First-principles data

According to rMS-RPBEl, AgPtHf4 (P4/mmm, no. 123) has a cell volume per atom of 19.7 Å³ per atom.
According to DFT-PBEsol, CuLuSSe (P3m1, no. 156) has a cell volume per atom of 20.4 Å³ per atom.
At the DFT-PBEsol level, HfSc2Te4 (Cmmm, no. 65) shows a cell volume per atom of 26.7 Å³ per atom.
According to MACE-MPA-0+D3(BJ) (machine-learned potential), Sc3SbGa4O12 (P2, no. 3) has a cell volume per atom of 12.1 Å³ per atom.
At the MACE-MPA-0 (machine-learned potential) level, In2CuAgSeSTe2 (P1, no. 1) shows a cell volume per atom of 29.1 Å³ per atom.
At the MS0 level, Mo2TaHfC4 (Cmmm, no. 65) shows a cell volume per atom of 10.9 Å³ per atom.
At the DFT-r2SCAN level, Al2Se2Te (I41md) (at 4 GPa) shows a cell volume per atom of 25.7 Å³ per atom.
According to revTPSS, GaAlIn2P2Sb2 (Pm, no. 6) has a cell volume per atom of 27.1 Å³ per atom.
Experiment gives NdMg3 (Fm-3m) a volume of 25.23 Å³/atom (diffraction). At the DFT-HSE06 level, D03 NdMg3 shows a cell volume per atom of 27.2 Å³ per atom.
At the optB88-vdW level, SnZnAg2 (I-4m2, no. 119) shows a cell volume per atom of 19.9 Å³ per atom.
According to DFT-PBEsol, Zn2AuTi (P4/mmm, no. 123) has a cell volume per atom of 15.2 Å³ per atom.
According to DFT (LDA), NiAuIn4 (P4/mmm) has a cell volume per atom of 20.3 Å³ per atom.
At the DFT-HSE06 level, ZnBiS2I (C2/m) shows a cell volume per atom of 25.2 Å³ per atom.
At the PET-MAD-S 1.6 (machine-learned potential) level, Zr5HfC (Cm, no. 8) shows a cell volume per atom of 21.1 Å³ per atom.
According to DFT-r2SCAN, Be2CaPAs (I4mm, no. 107) has a cell volume per atom of 16.6 Å³ per atom.
At the DFT (LDA) level, MgNa2SbH (P4/mmm, no. 123) shows a cell volume per atom of 18.3 Å³ per atom.
At the DFT-PBEsol level, ordered Mg0.5Hg0.5Se (I-42d, no. 122) (+2% uniaxial strain along [001]) shows a cell volume per atom of 27.5 Å³ per atom.
At the MACE-MPA-0 (machine-learned potential) level, YScSe2 (Cm) shows a cell volume per atom of 22.6 Å³ per atom.
At the rVV10 level, TiHf2SeS5 (P1, no. 1) shows a cell volume per atom of 22.3 Å³ per atom.
At the PET-MAD-S 1.6 (machine-learned potential) level, CuPb2As3 (Cc) (+1.5% biaxial strain in the (010) plane) shows a cell volume per atom of 28.0 Å³ per atom.
At the r2SCAN+D3(BJ) level, AuK2Cs3Sb2 (R-3m, no. 166) (+2.4% biaxial strain in the (0001) plane) shows a cell volume per atom of 41.9 Å³ per atom.
At the TPSS level, InWO4 (Cmmm, no. 65) shows a cell volume per atom of 12.4 Å³ per atom.
According to DFT-PBEsol, Rb3TeF (Pm-3m, no. 221) has a cell volume per atom of 32.7 Å³ per atom.
At the DFT-PBEsol level, SrPdAs (P63/mmc) shows a cell volume per atom of 23.2 Å³ per atom.
At the DFT-r2SCAN level, GaIn2As3 (Imm2, no. 44) shows a cell volume per atom of 26.5 Å³ per atom.
At the DFT-r2SCAN level, GaLaCaSi (Amm2, no. 38) shows a cell volume per atom of 26.0 Å³ per atom.
At the r2SCAN+SOC level, Si4C3Ge (Pmm2, no. 25) (+1% biaxial strain in the (001) plane) shows a cell volume per atom of 12.5 Å³ per atom.
According to rVV10, TiMo2S5Se (P3m1) has a cell volume per atom of 19.2 Å³ per atom.
At the DFT-PBEsol level, Ca5AsP7 (Cm, no. 8) shows a cell volume per atom of 22.1 Å³ per atom.
According to DFT-PBEsol, PdAg (P4/nmm, no. 129) (4 + 4 superlattice) has a cell volume per atom of 15.5 Å³ per atom.
According to DFT-r2SCAN, TiW2B2 (P4/mbm, no. 127) has a cell volume per atom of 11.3 Å³ per atom.
At the DFT-HSE06 level, Si5Sn (P3m1, no. 156) shows a cell volume per atom of 22.3 Å³ per atom.